DFT results

formula & space group & system & theory & remark & result & lab value \\
\hline
Rb$_{2}$K$_{2}$AgAuP$_{2}$ & #6 & +0.75% biaxial strain in the (010) plane & hybrid DFT (HSE06) & - & unit-cell parameter a 6.404 Å; b-axis lattice constant 12.32 Å; lattice parameter c 6.407 Å; crystal density 4.199 g/cm³; average nearest-neighbor distance 2.933 Å; minimum first-shell distance around Ag 2.448 Å & - \\
KNaMnCl$_{6}$ & #5 & spins parallel & DFT (PBEsol) & - & unit-cell parameter a 6.699 Å; b-axis lattice constant 11.60 Å; lattice parameter c 6.453 Å; crystal density 2.183 g/cm³; average nearest-neighbor distance 2.412 Å & - \\
VNi$_{6}$Si & #123 & - & DFT (PBEsol) & - & unit-cell parameter a 3.489 Å; lattice parameter c 6.949 Å; crystal density 8.463 g/cm³; average nearest-neighbor distance 2.461 Å & - \\
PtCoO$_{2}$ & #166 & -3% uniaxial strain along [1-100] & DFT (r2SCAN) & - & unit-cell parameter a 2.767 Å; lattice parameter c 17.87 Å; crystal density 11.77 g/cm³; average nearest-neighbor distance 1.907 Å; minimum first-shell distance around Co 1.876 Å; first-shell Co bond distance (max.) 1.894 Å & unstrained PtCoO2 (delafossite, R-3m): a = 2.823, c = 17.808 Å (hexagonal setting, powder XRD) \\
Ti$_{8}$AgPdZn$_{2}$ & #139 & +0.5% uniaxial strain along [001] & DFT (r2SCAN) & - & unit-cell parameter a 4.224 Å; lattice parameter c 21.93 Å; crystal density 6.180 g/cm³; average nearest-neighbor distance 2.777 Å; minimum first-shell distance around Ag 2.831 Å; first-shell Ag bond distance (max.) 2.987 Å & - \\
Mg$_{4}$Ge$_{3}$Se$_{5}$Te$_{2}$ & #160 & -2% biaxial strain in the (0001) plane & hybrid DFT (HSE06) & - & unit-cell parameter a 3.927 Å; lattice parameter c 69.46 Å; crystal density 5.184 g/cm³; average nearest-neighbor distance 2.780 Å; minimum first-shell distance around Se 2.742 Å; first-shell Se bond distance (max.) 2.816 Å & - \\
PdPt3Si4 & Pm & - & DFT (r2SCAN) & - & unit-cell parameter a 5.595 Å; b-axis lattice constant 3.588 Å; lattice parameter c 5.977 Å; crystal density 11.13 g/cm³; average nearest-neighbor distance 2.419 Å & - \\
Zr4Ag3Pd5Sn4 & P-43m & - & DFT (r2SCAN) & - & unit-cell parameter a 6.661 Å; crystal density 9.524 g/cm³; average nearest-neighbor distance 2.865 Å & - \\
Pt2CoPdNi4Si4 & Amm2 & +0.5% biaxial strain in the (001) plane & DFT (r2SCAN) & - & unit-cell parameter a 3.505 Å; b-axis lattice constant 7.025 Å; lattice parameter c 11.97 Å; crystal density 10.17 g/cm³; average nearest-neighbor distance 2.289 Å; minimum first-shell distance around Pt 2.334 Å & - \\
TaW$_{7}$ & #123 & - & DFT (r2SCAN) & - & unit-cell parameter a 4.505 Å; lattice parameter c 6.373 Å; crystal density 18.84 g/cm³; average nearest-neighbor distance 2.755 Å & - \\
manganese fluorotitanate (MnTiF$_{6}$) & #225 & - & DFT (PBEsol) & - & unit-cell parameter a 7.904 Å; crystal density 2.917 g/cm³; average nearest-neighbor distance 1.901 Å & MnTiF6 (VF3 type, R-3c): density = 3.09 g/cm³ (powder, X-ray density) \\
Fe$_{2}$AgGa$_{3}$ & #123 & spins ferromagnetic & DFT (PBEsol) & - & unit-cell parameter a 2.834 Å; lattice parameter c 9.805 Å; crystal density 9.042 g/cm³; average nearest-neighbor distance 2.515 Å & - \\
Pt3O8 & R-3 & +1% biaxial strain in the (0001) plane & DFT (r2SCAN) & - & unit-cell parameter a 7.114 Å; lattice parameter c 8.144 Å; crystal density 9.953 g/cm³; average nearest-neighbor distance 1.952 Å; minimum first-shell distance around O 1.929 Å; first-shell O bond distance (max.) 2.055 Å & - \\
Cr$_{3}$Au$_{5}$ & #65 & at 6 GPa & DFT (r2SCAN) & not the ground state & unit-cell parameter a 7.346 Å; b-axis lattice constant 8.362 Å; lattice parameter c 4.256 Å; crystal density 14.49 g/cm³; average nearest-neighbor distance 2.747 Å & - \\
GaAl$_{3}$P$_{2}$Sb$_{2}$ & #38 & -3% uniaxial strain along [001] & hybrid DFT (HSE06) & - & unit-cell parameter a 4.146 Å; b-axis lattice constant 8.292 Å; lattice parameter c 11.31 Å; crystal density 3.898 g/cm³; average nearest-neighbor distance 2.466 Å; minimum first-shell distance around P 2.418 Å & - \\
CaZnSiGeN4 & I-4 & - & hybrid DFT (HSE06) & - & unit-cell parameter a 4.863 Å; lattice parameter c 8.042 Å; crystal density 4.579 g/cm³; average nearest-neighbor distance 1.886 Å; minimum first-shell distance around Zn 2.157 Å; first-shell Zn bond distance (max.) 2.157 Å & - \\
TiCo$_{4}$Pt & #216 & -1% biaxial strain in the (111) plane & DFT (PBEsol) & - & unit-cell parameter a 6.559 Å; crystal density 11.27 g/cm³; average nearest-neighbor distance 2.436 Å; minimum first-shell distance around Co 2.296 Å; first-shell Co bond distance (max.) 2.347 Å; lattice strain perpendicular to the (111) planes 0.968 % & - \\
Ba$_{2}$Zn$_{2}$AsSbF$_{2}$ & #99 & - & DFT (PBEsol) & - & unit-cell parameter a 4.295 Å; lattice parameter c 9.537 Å; crystal density 6.043 g/cm³; average nearest-neighbor distance 2.620 Å & - \\
Hf$_{5}$Zr$_{3}$Pt$_{2}$Cu$_{2}$ & #8 & at 3 GPa & DFT (r2SCAN) & - & unit-cell parameter a 9.063 Å; b-axis lattice constant 9.072 Å; lattice parameter c 5.943 Å; crystal density 12.38 g/cm³; average nearest-neighbor distance 2.821 Å; minimum first-shell distance around Cu 2.808 Å & - \\
Mo4Ag & I4/m & - & DFT (r2SCAN) & - & unit-cell parameter a 7.070 Å; lattice parameter c 3.195 Å; crystal density 10.22 g/cm³; average nearest-neighbor distance 2.705 Å & - \\
ZrTaSe$_{4}$ & #12 & - & r2SCAN+rVV10 & - & unit-cell parameter a 13.96 Å; b-axis lattice constant 3.622 Å; lattice parameter c 6.308 Å; crystal density 6.843 g/cm³; average nearest-neighbor distance 2.618 Å; lattice parameter β (conventional cell) 116.5 deg & - \\
InGa$_{3}$P$_{2}$Sb$_{2}$ & #35 & - & DFT (r2SCAN) & - & unit-cell parameter a 8.309 Å; b-axis lattice constant 8.362 Å; lattice parameter c 5.921 Å; crystal density 5.082 g/cm³; average nearest-neighbor distance 2.497 Å; minimum first-shell distance around Sb 2.614 Å & - \\
CuInBr$_{4}$ & #12 & +1.2% biaxial strain in the (100) plane & r2SCAN+D3(BJ) & - & unit-cell parameter a 12.56 Å; b-axis lattice constant 3.926 Å; lattice parameter c 6.717 Å; crystal density 5.076 g/cm³; average nearest-neighbor distance 2.664 Å; minimum first-shell distance around Cu 2.681 Å & - \\
Pd$_{2}$Pb & #194 & - & DFT (r2SCAN) & - & unit-cell parameter a 4.660 Å; lattice parameter c 5.751 Å; crystal density 12.90 g/cm³; average nearest-neighbor distance 2.752 Å & - \\